DFT results

PET-OMat-S (machine-learned potential) predicts that U2MoWB8 (space group Amm2) has a V/N of 10.4 A^3/atom.
DFT (PBEsol) predicts that Sr2Bi3 (space group Pnna) has a V/N of 34.2 A^3/atom. In the lab, Sr2Bi3 (Pnna) shows a volume of 35.03 Å³/atom (diffraction).
DFT (PBEsol) gives SrPd2In (space group P63/mmc) a V/N of 23.0 A^3/atom.
r2SCAN+D3(BJ) gives Ta2WGe3Si3 (space group C2) a V/N of 14.6 A^3/atom.
optB88-vdW gives LuScCl4Br2 (space group C2) a V/N of 27.5 A^3/atom.
r2SCAN meta-GGA gives CsHSe (space group R3m) a V/N of 34.2 A^3/atom.
SevenNet-0 (machine-learned potential) gives Nb5Pt (space group P-1) a V/N of 17.8 A^3/atom.
PET-OMAD-S (machine-learned potential) gives Ag4Au4Al (space group Cm) a V/N of 16.6 A^3/atom.
mBEEF gives cubic SnTe a V/N of 31.5 A^3/atom. In the lab, it shows a volume of 31.45 Å³/atom (diffraction).
DFT (PBEsol) predicts that LaGa2 (space group P6/mmm) has a V/N of 23.1 A^3/atom. As measured, LaGa2 (P6/mmm) has a volume of 23.72 Å³/atom (293 K, diffraction).
B1WC gives AgCuAl2Se4 (space group Amm2) a V/N of 22.5 A^3/atom.
DFT (PBEsol) gives Ag2ZnAsSe2S2 (space group C2) a V/N of 23.2 A^3/atom.